DFT results

According to BEEF-vdW, the (11-20) face of Cu$_{7}$Pd$_{2}$ (No. 162) (thickness t = 4.5 Å) has a calculated band gap E$_{g}$ of 0.00 eV.
According to HISS, BrF$_{3}$PdRb$_{2}$ (No. 38) (remark: doubtful) has an electron band mass of 1.42 m_e.
At the r2SCAN+rVV10 level, the (110) surface of MgZrN2 (I41/amd) (11.0 Å film) shows a valence band maximum below the vacuum level of 4.02 eV.
At the DFT-HSE06 level, the (001) face of calcium metagermanate perovskite (No. 62) (thickness t = 10.5 Å) shows a calculated lowest direct band-gap energy E$_{dir}$ of 3.220 eV.
According to DFT-HSE06, the (001) face of GeTiZr (No. 139) (thickness t = 22.3 Å) (remark: doubtful: it includes the strain energy of another functional's geometry) has a surface energy σ of 1.73 J m-2.
At the DFT-PBEsol level, antiperovskite CCo$_{3}$Mg shows an average DOS within approximately ±0.4 eV of the Fermi level of 0.915 states/eV per atom, a spin polarization near the Fermi level of -26.87 % and a maximum atom-resolved spin moment of 0.369 Bohr magnetons.
According to DFT-HSE06, the (001) face of GeTe (germanium telluride) (No. 83) (thickness t = 9.9 Å) has a valence band maximum below the vacuum level of 5.37 eV.
At the DFT-r2SCAN level, AlAs$_{3}$Ga$_{5}$N$_{3}$ (No. 157) shows a formation enthalpy of -0.28 eV atom⁻¹.
At the r2SCAN+rVV10 level, the point defect Pb$_{Ga}$ in F$_{8}$Ga$_{2}$Ti (No. 12) (1/6 substitution) shows a substitution energy E$_{sub}$ of 1.53 eV.
According to rVV10, Cr substituting for Sb in rhombohedral Sb2Te3 (R-3m) (1 in 14) has a M$_{tot}$ per cell of 3 Bohr magnetons and a maximum atom-resolved spin moment of 3.062 Bohr magnetons.
According to EV93, BiN$_{2}$Sc$_{4}$Sn (No. 187) has an average DOS within approximately ±0.2 eV of the Fermi level of 0.465 states/eV per atom.
According to DFT (LDA), Mg2VI6 (P-31m) has a maximum atom-resolved spin moment of 2.476 Bohr magnetons.
At the r2SCAN+SOC level, the point defect Si$_{Ga}$ (site 3 of 4) in AlGa$_{4}$PSb$_{4}$ (No. 160) (1/12 substitution) shows an average DOS within approximately ±0.4 eV of the Fermi level of 0.179 states/eV per atom.
According to DFT-r2SCAN, a (110) film of NbWMo (about 8 Å thick ({10-10} on the underlying hexagonal axes), with Ta for the outermost W) has an average DOS within approximately ±0.2 eV of the Fermi level of 0.899 states/eV per atom.
At the r2SCAN+D3(BJ) level, the neutral point defect Se$_{W}$ (next to 2 S and 4 Se) in Mo$_{3}$S$_{4}$Se$_{6}$W$_{2}$ (No. 8) (supercell size: 30 atoms, reference: pure elements) shows a defect formation energy of 5.33 eV.
At the HISS level, the (010) face of AsGa$_{4}$InSb$_{4}$ (No. 8) (thickness t = 4.3 Å) shows a calculated band gap E$_{g}$ of 1.79 eV.
At the DFT-HSE06 level, CF$_{2}$Ho$_{2}$ (No. 164) shows a maximum atom-resolved spin moment of 3.966 Bohr magnetons.
At the DFT-HSE06 level, the point defect Rh$_{Ir}$ in Ir$_{3}$Y$_{2}$Zn (No. 166) (1/12 substitution) (remark: doubtful: it includes the strain energy of another functional's geometry) shows a substitution energy E$_{sub}$ of -0.16 eV.
At the DFT-HSE06 level, a thin (100)-oriented layer of In$_{5}$Ti$_{2}$ (t ≈ 10 Å, outermost In atoms replaced with Zn) (remark: doubtful) shows a work function φ of 3.81 eV.
According to DFT-r2SCAN, YAg9Bi2 (C2/m) has an average DOS within approximately ±0.4 eV of the Fermi level of 0.413 states/eV per atom.
At the DFT-PBEsol level, SeTe (No. 19) shows an a-axis length of 6.303 Å, a b of 6.568 Å, a unit-cell parameter c of 11.01 Å, a density of 6.019 g/cm3, a mean distance to the closest neighbouring atom of 2.651 Å and a shortest interatomic contact of 2.553 Å.
According to DFT-r2SCAN, a neutral Cu interstitial in Ag6TeO6 (R-3) (26-atom cell) has a calculated energy of the lowest unoccupied state relative to the highest occupied state of 0.000 eV.
At the DFT-r2SCAN level, BaSi$_{8}$Sr$_{3}$ (No. 164) shows a C$_{33}$ of 85.66 GPa, a C$_{44}$ of 48.26 GPa, an energy relative to the composition-weighted average of BaSi$_{2}$ and SrSi$_{2}$ in their P-3m1 forms of 3.534 meV/atom, a Poisson's ratio (Hill) of 0.214, an isotropic aggregate V$_{P}$ of 5.699 km s⁻¹ and a speed of sound (shear waves, polycrystal) of 3.439 km s⁻¹.
At the DFT-PBEsol level, the (001) surface of Ti3CuAl2 (P2/m) (13.7 Å film) shows a work function φ of 4.31 eV.
According to DFT-HSE06, the (100) face of InSe$_{3}$Y$_{4}$ (No. 139) (thickness t = 11.6 Å) (remark: doubtful) has an average DOS within approximately ±0.2 eV of the Fermi level of 0.272 states/eV per atom.
According to PBEsol+D3(BJ), the (010) surface of LaSbP2 (Cm) (11.9 Å film) has a valence band maximum below the vacuum level of 4.36 eV.
According to SevenNet-l3i5 (machine-learned potential), AlCoRh$_{2}$ (No. 225) has a formation enthalpy of -0.49 eV atom⁻¹.
At the DFT-r2SCAN level, the (110) face of CaO$_{6}$Ra$_{2}$Se (No. 225) (thickness t = 8.8 Å) shows a valence band maximum below the vacuum level of 5.07 eV.
At the DFT-PBEsol level, the (010) surface of Mg2Pt3Pd8 (P-1) (17.7 Å film) shows a surface energy σ of 1.87 J m-2.
At the DFT-r2SCAN level, the (010) surface of Au4CuGa (Cmmm) (10.9 Å film) shows a mean distance to the closest neighbouring atom of 2.677 Å, a separation of the film's two opposite outermost atomic planes of 8.814 Å and a shortest interatomic contact of 2.661 Å.
At the DFT-PBEsol level, orthorhombic perovskite MgTiO3 (Pnma) shows an average volume per atom of 9.8 Å3/atom. In the lab, MgTiO3 (R-3) shows a volume of 10.25 Å³/atom (diffraction).
According to AM05, an isolated sheet of BrCaO has a valence band maximum below the vacuum level of 7.40 eV.